| compound | space group | theory | result | measured |
|---|---|---|---|---|
| Mn2RhGe | P4/mmm | r²SCAN | maximum atomic magnetic moment μ_max 3.75 μ_B; saturation magnetization 0.00 T; unsigned degree of spin polarisation at EF 0.0 %; ferromagnetic stabilization energy relative to the lowest competing magnetic order -59.1 meV per magnetic atom | - |
| Li2EuTa2O7 | I4/mmm | r²SCAN | maximum atomic magnetic moment μ_max 6.70 μ_B; saturation magnetization 0.00 T; unsigned degree of spin polarisation at EF 0.0 %; ferromagnetic stabilization energy relative to the lowest competing magnetic order -4 meV per magnetic atom | - |
| Ca2FeAlO5 | Ima2 | r²SCAN | maximum atomic magnetic moment μ_max 3.56 μ_B; saturation magnetization 0.00 T; ferromagnetic stabilization energy relative to the lowest competing magnetic order -169 meV per magnetic atom | - |
| orthorhombic KMn2AsS | Cmcm | r²SCAN | maximum atomic magnetic moment μ_max 3.91 μ_B; saturation magnetization 0.00 T; ferromagnetic stabilization energy relative to the lowest competing magnetic order -493 meV per magnetic atom | - |
| CoCrO4 | I41md | r²SCAN | maximum atomic magnetic moment μ_max 1.62 μ_B; saturation magnetization 0.22 T; unsigned degree of spin polarisation at EF 100 %; ferromagnetic stabilization energy relative to the lowest competing magnetic order 81.6 meV per magnetic atom | - |
| monoclinic CoMnO(PO4) | C2/c | r²SCAN | maximum atomic magnetic moment μ_max 3.27 μ_B; saturation magnetization 0.00 T; ferromagnetic stabilization energy relative to the lowest competing magnetic order -4 meV per magnetic atom | - |
| orthorhombic Fe2CrO4 | Cmc2_1 | r²SCAN+U | maximum atomic magnetic moment μ_max 3.84 μ_B; saturation magnetization 0.34 T; ferromagnetic stabilization energy relative to the lowest competing magnetic order -45 meV per magnetic atom | Fe2CrO4 (spinel, Fd-3m): saturation moment per atom = 0.343 μB |
| ScFe6Be6 | Immm | r²SCAN | maximum atomic magnetic moment μ_max 2.35 μ_B; saturation magnetization 0.97 T; unsigned degree of spin polarisation at EF 6 %; ferromagnetic stabilization energy relative to the lowest competing magnetic order 58 meV per magnetic atom | - |
| tetragonal MnFeS2 | P-4m2 | r²SCAN | maximum atomic magnetic moment μ_max 4.08 μ_B; saturation magnetization 0.14 T; ferromagnetic stabilization energy relative to the lowest competing magnetic order -296 meV per magnetic atom | - |
| triclinic Fe5Rh3O12 | P1 | r²SCAN | maximum atomic magnetic moment μ_max 3.77 μ_B; saturation magnetization 0.28 T; ferromagnetic stabilization energy relative to the lowest competing magnetic order -129 meV per magnetic atom | - |
| monoclinic Cr3(PO4)2 | C2 | r²SCAN+U | maximum atomic magnetic moment μ_max 3.14 μ_B; saturation magnetization 0.32 T; ferromagnetic stabilization energy relative to the lowest competing magnetic order -70 meV per magnetic atom | - |
| FeAsO4 | I41md | r²SCAN+U | maximum atomic magnetic moment μ_max 3.95 μ_B; saturation magnetization 0.00 T; ferromagnetic stabilization energy relative to the lowest competing magnetic order -90.6 meV per magnetic atom | FeAsO4 (P21/c): ordered moment = 4.01 μB (for Fe, 4.2 K, time-of-flight neutron powder diffraction) |